Simulation summary

We ran r²SCAN on rocksalt BaS (space group Fm3̄m) and found that its lattice parameter a is 6.422 Å. As measured, it has a = 6.386 Å (powder, XRD).
When a (110)-oriented AuInSn₂ surface (space group P4/mmm) (9.7-Å-thick slab) is calculated with r²SCAN (remark: doubtful), the mean density of states in a window of roughly ±0.2 eV centred on E_F is 0.439 states/eV per atom.
When Sb on the Si site (site 5 of 5) in Mo₂Pt₄NiSi₅ (space group Pm) (substitution level 1/10) is calculated with GGA-PBEsol, the mean density of states in a window of roughly ±0.4 eV centred on E_F is 0.451 states/eV per atom.
When a 2D slab of Bi₄SSe₅ (space group Pm) (2 monolayers) is calculated with HSE06@PBE, the calculated minimum vertical band gap is 0.938 eV.
We ran GGA-PBEsol on NiAg (space group P4/mmm) and found that its calculated density is 10.29 g/cc, its mean nearest-neighbour (NN) spacing is 2.657 Å, its average distance between Ni and its 12 nearest neighbours is 2.669 Å and its average distance between Ag and its 12 nearest neighbours is 2.669 Å.
When Ga on the Si site (site 3 of 4) in SiO₂ (space group C2) (Ga doping level: 12.5%) is calculated with GGA-PBEsol, the net spin magnetic moment per cell is 1 Bohr magnetons and the largest local magnetic moment (spin contribution) is 0.154 Bohr magnetons.
When Bi₂LaFeO₆ (space group R3) is calculated with r²SCAN, the calculated band gap is 1.92 eV.
When a neutral Y-on-Lu antisite defect in Lu₂YN₃ (space group Immm) (30-atom cell, chemical potentials of the pure elements) is calculated with PET-MAD-S 1.6 (machine-learned potential), the formation enthalpy is 0.30 eV.